First-principles data

- tetragonal CdCaO2 (P4/mmm, No. 123): GW (G₀W₀@HSE06) theoretical electronic band gap 2.44 eV; vs experiment: Cd0.5Ca0.5O (alloy, Fm-3m): optical gap = 2.83 eV